GFN1-xTB (tight binding) predicts that trigonal NbMoS2Se2 [P3m1] (remark: doubtful: it relaxed to a cell whose proportions differ from the given one's by over 8%; without LO-TO splitting) has an ω_max(Γ) of 361 cm⁻¹.
PBEsol gives tetragonal La2TiRuO6 [P4/mmm] a compression modulus of 206 GPa.
SevenNet-0+D3(BJ) (machine-learned potential) predicts that tetragonal MgMnS2 [P-4m2] has a volume of 21.5 Å³ per atom.
PBEsol gives RuPtCo4Si6 [I-42m] a formation energy per atom of -0.38 eV per atom.
PBEsol gives hexagonal TaNbVN3 [P-6] a volume of 10.5 Å³ per atom.
PBE gives K5CsS6 [Amm2] (remark: doubtful) a m_h* (harmonic average over directions) of 2.895 m0.
SCAN gives hexagonal BeSc2P2S [P-6m2] (at 6 GPa) an electron effective mass of 0.55 m0.
PBEsol gives orthorhombic TiVO4 [Cmmm] (-1.6% biaxial strain in the (100) plane) a longest V bond length in the first coordination shell of 1.937 Å and an ε_⊥ (normal to the (100) plane) of 0.584 %.
MACE-MPA-0 (machine-learned potential) gives orthorhombic YAuS2O8 [Amm2] (remark: without LO-TO splitting) an ω_max(Γ) of 1120 cm⁻¹.
r2SCAN gives LiNb2O5 [Cmmm] (+0.75% uniaxial strain along [010]) a volume of 12.2 Å³ per atom.
PBEsol predicts that Hg6SeTe5 [P3m1] has a volumetric mass density of 7.860 g/cc, a mean nearest-neighbour distance of 2.784 Å, a cell parameter a of 4.567 Å, a lattice parameter c of 22.46 Å and a Hg-site bond length averaged over the 4 nearest neighbours of 2.802 Å.
PBEsol gives trigonal ordered Hg0.5Zn0.5Se [P3m1] (remark: doubtful: it includes the strain energy of another functional's geometry) a formation energy per atom of -0.41 eV per atom.
PET-OMat-S (machine-learned potential) gives Fe2CoAg [Pmmm] a volume of 13.3 Å³ per atom.
PBEsol+U gives tetragonal chromium(III) vanadate [P-42_1m] (+1.2% biaxial strain in the (100) plane) a maximum local spin moment of 2.799 μB. Experimentally, unstrained CrVO4 (CrVO4 type, Cmcm) has an ordered moment of 2.1 μB (for Cr, neutron diffraction).
PBEsol gives rhombohedral zinc telluride [R3m] a volume of 27.9 Å³ per atom. When ZnTe (F-43m) is measured, the volume is 28.08 Å³/atom (diffraction).
HSE06@PBE gives rhombohedral Li2TaNbO6 [R-3] (+2.4% uniaxial strain along [1-100]) a calculated direct gap E_g,dir of 4.757 eV.
PBE predicts that cubic VPd2Pb [Fm-3m] (on the lattice of VNi2Pb) has a net magnetization of 0.52 Bohr magnetons per atom.
optB88-vdW gives rhombohedral bismuth triselenide [R-3m] a volume of 30.4 Å³ per atom. Measurements on it find a volume of 28.38 Å³/atom (diffraction).
PBE predicts that monoclinic MoGeSi [P2_1/m] (+2% uniaxial strain along [100]) has a DOS within ~0.4 eV of E_F of 0.146 states/eV per atom, a ΔE vs. the undeformed cell of 4.832 meV per atom and a σ (uniaxial, tension positive) of 5.052 GPa.
PW91 predicts that tetragonal ordered Cd0.2Hg0.8Te [I-4m2] has a volume of 36.6 Å³ per atom.
r2SCAN predicts that monoclinic TiNb2Mo5 [Cm] (-1.6% biaxial strain in the (001) plane) has a volume of 15.9 Å³ per atom.
SCAN gives tetragonal ordered Sc0.5Al0.5N [P4/mmm] (+3% shear strain between [100] and [001]) a calculated energy gap of 1.03 eV.
PBE gives cubic dipotassium hexaiodorhenate [Fm-3m] (remark: not the ground state) a Hill-averaged shear modulus G_H of 3.82 GPa, a polycrystalline Young's modulus (Hill) of 10.06 GPa, an elastic stiffness constant C11 of 12.87 GPa, an elastic stiffness constant C12 of 7.45 GPa, an elastic stiffness constant C44 of 4.80 GPa and a ν_H of 0.319.
PBEsol predicts that hexagonal ordered Ge1.5Si1.5N4 [P-6] (-1% uniaxial strain along [0001]) has a ΔE vs. the undeformed cell of 1.534 meV per atom and a σ (uniaxial, tension positive) of -4.387 GPa.
PBE predicts that trigonal In3NPAs [P3m1] (+4.5% biaxial strain in the (0001) plane) (remark: doubtful) has a ΔE vs. the undeformed cell of 31.17 meV per atom.
PBE predicts that monoclinic MnFeAs2O6 [Cm] (+1% biaxial strain in the (001) plane, other dimensions held) has a mean nearest-neighbour distance of 1.863 Å, a d_min(As–first shell) of 1.842 Å and a longest As bond length in the first coordination shell of 1.875 Å.
optB88-vdW gives hexagonal Cu2PBr [P-6m2] a formation energy per atom of 0.13 eV per atom.
PBEsol predicts that cubic ordered W3Ga0.5Al0.5 [Pm-3] (-2.4% uniaxial strain along [110]) has a volumetric mass density of 16.54 g/cc, a mean nearest-neighbour distance of 2.530 Å, a d_min(Ga–first shell) of 2.719 Å, a longest Ga bond length in the first coordination shell of 2.787 Å and an average transverse strain of 0.724 %.
HSE06@PBE gives a sheet of In8Te2Se5S (-3% uniaxial strain in its plane, at right angles to a shortest lattice vector) an IP of 6.28 eV.
PBEsol gives trigonal Pb2HgSeTe2 [P3m1] a m_h* (harmonic average over directions) of 0.175 m0.
PBE gives ScYN2 [P3m1] a Debye temperature from elastic constants of 451.6 K.
GFN1-xTB (tight binding) predicts that 2H-indium monoarsenide has a lowest ω_opt(Γ) (< 0 if imaginary) of 14.82 cm⁻¹.